{"compound": "Y-doped rutile TiO₂ with 2 Y replacing Ti and 1 O vacancy per 8 formula units", "system": "energetically preferred among the configurations studied, free of stress, space group No. 44 (Imm2), a ≤ b (ideal rutile host axes)", "method": "DFT-PBEsol", "remark": "not checked against measurements", "a-axis length [angstrom]": 4.757, "unit cell parameter b [angstrom]": 4.757, "c-axis lattice constant [angstrom]": 3.126, "V per formula unit [Å³]": 35.16, "largest departure of a unit-cell angle from 90° [°]": 6.3}
{"compound": "polar orthorhombic (space group No. 29) HfO₂ co-substituted with La (12.5% of cation sites) and Ti (6.25% of cation sites) plus compensating O-site vacancies (3.12% of O sites)", "system": "fully relaxed, single Hf₂₆La₄Ti₂O₆₂ SQS", "method": "DFT (LDA)", "remark": "not checked against measurements; the polar phase is strongly distorted", "cell length a [angstrom]": 5.204, "b-axis lattice parameter [angstrom]": 5.076, "c-axis lattice parameter [angstrom]": 5.057}
{"compound": "anatase TiO₂ supercell of 8 formula units with 2 Ga substituting for Ti and 2 Cl for O", "system": "stress-free P21 structure, lowest-energy arrangement identified, parent anatase axes, a ≤ b", "method": "r2SCAN+rVV10", "remark": "not checked against measurements; the anatase cell is probably only metastable", "a-axis length [angstrom]": 3.810, "unit cell parameter b [angstrom]": 3.810, "c-axis lattice constant [angstrom]": 10.504, "V per formula unit [Å³]": 37.99, "largest departure of a unit-cell angle from 90° [°]": 3.3}
{"compound": "L12 Zr₃Al", "method": "DFT-PBEsol", "cell length a [angstrom]": 4.329, "observed": "a = 4.392 Å (diffraction)"}
{"compound": "TiO₂ in its rutile form", "system": "(101) film at +0.5% biaxial strain, space group P21/c, the ideal rutile cell's axes", "method": "DFT (LDA)", "remark": "not checked against measurements", "a-axis length [angstrom]": 4.562, "unit cell parameter b [angstrom]": 4.574, "c-axis lattice constant [angstrom]": 2.916, "V per formula unit [Å³]": 30.42, "largest departure of a unit-cell angle from 90° [°]": 0.5}
{"compound": "ZrO₂ in space group Pca2₁ (No. 29)", "system": "(101) thin film under -1% biaxial strain", "method": "DFT-r2SCAN", "remark": "not checked against measurements", "cell length a [angstrom]": 5.284, "b-axis lattice parameter [angstrom]": 5.021, "c-axis lattice parameter [angstrom]": 5.094}
{"compound": "rutile-phase TiO₂ containing 2 Y and 1 Mo in place of Ti atoms per 8 formula units", "system": "energetically preferred among the configurations studied, free of stress, space group No. 44 (Imm2), a ≤ b (ideal rutile host axes)", "method": "DFT (LDA)", "remark": "not checked against measurements", "a-axis length [angstrom]": 4.706, "unit cell parameter b [angstrom]": 4.706, "c-axis lattice constant [angstrom]": 3.132, "V per formula unit [Å³]": 34.59, "largest departure of a unit-cell angle from 90° [°]": 4.4}
{"compound": "Sr₅Ti₄O₁₃ (Ruddlesden-Popper)", "system": "(001) film at +1% biaxial strain, space group Cmc21, the ideal Ruddlesden-Popper cell's axes a ≤ b", "method": "DFT (LDA)", "remark": "not checked against measurements; its symmetry isn't settled", "a-axis length [angstrom]": 3.886, "unit cell parameter b [angstrom]": 3.886, "c-axis lattice constant [angstrom]": 35.214, "V per formula unit [Å³]": 265.93, "average cation–anion–cation bond angle between linked octahedra [°]": 173.3}